First-principles data

crystal; space group; system; functional; result; experimental value
HfMoS4; R3m; -; r²SCAN+rVV10; D(E) averaged from about 0.2 eV below to about 0.2 eV above E_F 0.202 states/eV per atom; -
In; Im-3m; -; DFT (PBEsol); "D(E) averaged from about 0.2 eV below to about 0.2 eV above E_F 0.457 states/eV per atom; mean Fermi velocity ⟨v_F⟩ 15.30 10⁵ m/s; Drude plasma energy ħω_p averaged over directions 10.68 eV; direction-averaged resistivity scaling figure of merit (ρ_0λ) 6.776 10⁻¹⁶ Ω m²"; In (I4/mmm): plasma energy 10.9 eV (unrestricted Drude plus two-Lorentz fit)
ZrSSe; P-3m1; in the unit cell of PtSSe; r²SCAN+D3(BJ); D(E) averaged from about 0.2 eV below to about 0.2 eV above E_F 0.125 states/eV per atom; -
Y4BNS2; P2/m; -; rev-vdW-DF2; D(E) averaged from about 0.2 eV below to about 0.2 eV above E_F 0.205 states/eV per atom; -